Simulation summary

Hf3SiO8 in #10, at 12 GPa by SevenNet-0 (machine-learned potential) -> average volume per atom 11 Å3/atom
PdPtFe2 in #139 by PET-OMat-S (machine-learned potential) -> second-order elastic constant C44 105.0 GPa, isotropic Poisson ratio (VRH) 0.283, longitudinal wave velocity of the polycrystalline aggregate 4.734 km/s, polycrystalline shear wave velocity 2.605 km/s, Debye temperature from elastic constants 359.6 K
NbZrC2 in #59 by optB88-vdW -> D(E) averaged from about 0.2 eV below to about 0.2 eV above EF 0.330 states/eV per atom
Sn5Ge3Si2 in Cm by PET-OMat-S (machine-learned potential) -> formation energy 0.1 eV atom⁻¹
2H-SiC in P63mc, +0.75% biaxial strain in the (0001) plane by DFT (PBEsol) -> strain perpendicular to the (0001) plane -0.155 %
ordered InSe0.75S0.25 in #156, +6.75% shear strain between [11-20] and [0001] by DFT-LDA -> theoretical Eg (direct) 0.249 eV
hexagonal YAlO3 in P63/mmc by optB88-vdW -> average volume per atom 12 Å3/atom [lab value: volume 12.34 Å³/atom (diffraction)]
ordered NbTe1.5Se0.5, two-dimensional (2D) nanosheet, on the lattice of Hf2Te3Se by DFT (PBE) -> average nearest-neighbor distance 2.724 Å, thickness t measured between outermost atomic centres 3.706 Å, average distance from the Nb site to its 6 nearest neighbors 2.803 Å
zinc metavanadate in #5, +2.25% biaxial strain in the (001) plane, other dimensions held by DFT (PBEsol) -> strain energy 5.513 meV/atom, half-trace of the in-plane stress tensor (compression negative) 2.885 GPa
Ti3CN2 in #139 by revPBE -> D(E) averaged from about 0.2 eV below to about 0.2 eV above EF 0.347 states/eV per atom
In3B2P2As3 in #160 by MACE-MPA-0 (machine-learned potential) (remark: without LO-TO splitting) -> ω_max(Γ) 562 cm⁻¹
α-TeO2 in P41212, +3% biaxial strain in the (100) plane by HSE06@PBE -> theoretical Eg (direct) 4.171 eV [lab value: unstrained TeO2 (alpha-TeO2 (paratellurite), P41212): smallest direct gap 3.79 eV (powder, diffuse reflectance spectroscopy)]
Rb5Br4I in P4/mmm, at 1.5 GPa by HSE06@PBE -> theoretical band-gap energy 4.6 eV
In2Ag9Au in #65, -1.2% biaxial strain in the (001) plane by DFT (PBE) (remark: doubtful) -> strain energy 1.598 meV/atom
Cs2Ba2Cl3I3 in Pmmm, on the lattice of Cs2Pb2Cl3I3 by HSE06@PBE -> theoretical band-gap energy 4.6 eV
LaNiSnH2 in P63/mmc, -1.5% uniaxial strain along [0001] by DFT-LDA -> D(E) averaged from about 0.2 eV below to about 0.2 eV above EF 0.357 states/eV per atom